Calculations on Al<sub>2</sub>S<sub>2</sub>Se in I4<sub>1</sub>md with hybrid DFT (HSE06) yield a formation energy of -1.14 eV per atom. Calculations on MnTiF<sub>6</sub> in R-3 with PBEsol+DMFT yield a computed band gap of 4.30 eV. Calculations on Ta<sub>8</sub>Ni<sub>3</sub>C in P422 with DFT (r2SCAN) (remark: without LO-TO splitting) yield a highest zone-center phonon of 356 cm⁻¹. Calculations on GeS<sub>2</sub> in Fdd2 (-1.6% [010] uniaxial strain) with PET-OMAD-S (machine-learned potential) yield a lowest optical phonon at the zone centre (negative if imaginary) of 43.71 cm⁻¹. With DFT-LDA, we obtain for NaIn<sub>2</sub>I<sub>3</sub> in Immm ((010)-plane biaxial strain: -4.5%, cell clamped out of plane) (remark: without LO-TO splitting) a highest zone-center phonon of 192 cm⁻¹. With SevenNet-l3i5 (machine-learned potential), we obtain for CaLiYIn in F-43m a bulk modulus of 38 GPa. With DFT (PBEsol), we obtain for TaNb<sub>3</sub>C<sub>2</sub>As<sub>2</sub> in P3m1 (at the lattice parameters of TaNb<sub>3</sub>C<sub>2</sub>P<sub>2</sub>) (remark: without LO-TO splitting) a highest zone-center phonon of 679 cm⁻¹. Calculations on AgTi<sub>4</sub> in I4/mmm (at the lattice parameters of AgAl<sub>4</sub>) with vdW-DF-cx yield a density of states within about 0.2 eV of the Fermi level of 1.250 states/eV per atom. Calculations on SrNi<sub>2</sub>Cd in R-3m with hybrid DFT (HSE06) yield a volume of 21.4 Å³ per atom. Calculations on InAlPSb in Pmm2 (external pressure of 2 GPa) with hybrid DFT (HSE06) yield a computed band gap of 0.95 eV. With EAM (force field), we obtain for PdNi2Al in P4/mmm (-1.5% uniaxial strain along [001], other dimensions held) a lowest optical phonon at the zone centre (negative if imaginary) of 126.9 cm⁻¹. With TM, we obtain for Zr3VIn2C2 in P3m1 a density of states within about 0.2 eV of the Fermi level of 0.410 states/eV per atom. With optB88-vdW, we obtain for HfPtSSe<sub>3</sub> in P3m1 a volume of 23.3 Å³ per atom. Calculations on K2Au2SeS in Pmc21 with r²SCAN+SOC yield a formation energy of -0.85 eV per atom. With r²SCAN+SOC, we obtain for Ag4H3F in I4/mmm a density of states within about 0.2 eV of the Fermi level of 0.046 states/eV per atom. Calculations on Sc<sub>3</sub>InN<sub>4</sub> in Pmmn with DFT (PBEsol) yield a lattice constant a of 3.201 Å, a lattice constant b of 4.511 Å, a lattice constant c of 12.74 Å, a density of 5.518 g/cm³ and a mean distance to the nearest neighbour of 2.228 Å. With hybrid DFT (HSE06), we obtain for BaCaAg<sub>2</sub>Sn<sub>2</sub> in Imm2 ((100) in-plane biaxial strain of -0.75%) a computed band gap of 0.00 eV. Measurements on Bi2Te2S (R-3m) find a band gap of 0.22 eV (polycrystal, from the Seebeck coefficient against temperature). With DD-r²SCANH+SOC, we obtain for tetradymite (Bi<sub>2</sub>Te<sub>2</sub>S) a computed smallest direct gap of 0.254 eV. Calculations on YSc<sub>4</sub>InN<sub>6</sub> in P-3m1 with DFT-LDA (remark: without LO-TO splitting) yield a highest zone-center phonon of 634 cm⁻¹. Calculations on Ca<sub>2</sub>LaTaO<sub>6</sub> in R-3 with DFT (PBEsol) yield a hole mass (harmonic mean over directions) of 2.751 m_e, a shear modulus (Hill average) of 63.01 GPa, a Young's modulus (Hill average) of 163.2 GPa, an elastic constant C11 of 246.5 GPa and an elastic constant C12 of 114.3 GPa. Calculations on BaIrRhB2 in F222 with HSEsol yield a density of states within about 0.4 eV of the Fermi level of 0.173 states/eV per atom. With DFT (PBEsol), we obtain for Hf2Cu in P4/mmm a formation energy of -0.08 eV per atom. As measured, NiAl (Pm-3m) has a formation enthalpy of -118.5 kJ/mol, or -0.6141 eV/atom (298 K). With DFT (PBEsol), we obtain for B2 NiAl in Pm-3m a formation energy of -0.69 eV per atom. Calculations on CdMg5S5Se in P3m1 with DFT (PBEsol) yield an elastic Debye temperature of 291.5 K.